Computed values

trigonal PdNiAgIn2 (space group P3m1, no. 156), (11-20) face, 6.5 Å film | GGA-PBEsol (remark: doubtful) | average DOS within approximately ±0.2 eV of the Fermi level: 0.557 states/eV per atom
hexagonal CrNi3 (space group P-6m2, no. 187), (11-20) face, 4.9 Å film | GGA-PBEsol (remark: doubtful) | average DOS within approximately ±0.2 eV of the Fermi level: 1.631 states/eV per atom | spin polarization near EF: -33.91 % | largest single-site spin moment (m_max): 2.185 μ_B
β-Sn (space group I41/amd), (100) surface, 17.5 Å film | GGA-PBEsol | average DOS within approximately ±0.2 eV of the Fermi level: 0.530 states/eV per atom
Ti, (10-10) film, about 13 Å thick, with Co for the outermost Ti | GGA-PBE | average DOS within approximately ±0.2 eV of the Fermi level: 1.183 states/eV per atom
ZrTiS2 (space group P4mm), (110) surface, 9.8 Å film | GGA-PBEsol | average DOS within approximately ±0.2 eV of the Fermi level: 0.732 states/eV per atom
orthorhombic WRuO4 (space group Cmmm, no. 65), (100) face, 10.1 Å film | GGA-PBE | average DOS within approximately ±0.2 eV of the Fermi level: 0.582 states/eV per atom
tetragonal HfZr2N3 (space group I4/mmm, no. 139) | GGA-PBE | average DOS within approximately ±0.2 eV of the Fermi level: 0.317 states/eV per atom
hcp Co (space group P6_3/mmc, no. 194) | LDA (VWN) | average DOS within approximately ±0.2 eV of the Fermi level: 0.914 states/eV per atom | spin polarization near EF: -63.10 % | largest single-site spin moment (m_max): 1.645 μ_B; vs expt.: ordered moment = 1.71 μB (powder, for Co)
TaGe2, (0001) film, about 9 Å thick | rSCAN | average DOS within approximately ±0.2 eV of the Fermi level: 0.759 states/eV per atom
NbMoN2 (space group P-6m2), (11-20) surface, 7.3 Å film | GGA-PBE | average DOS within approximately ±0.2 eV of the Fermi level: 0.407 states/eV per atom
SrCdSi3 (space group I4mm), (100) surface, 9.3 Å film | r2SCAN+D4 (remark: doubtful) | average DOS within approximately ±0.2 eV of the Fermi level: 0.490 states/eV per atom
trigonal Ba2TiNbS6 (space group P-3m1, no. 164), (10-10) face, 5.8 Å film | GGA-PBE | average DOS within approximately ±0.2 eV of the Fermi level: 0.112 states/eV per atom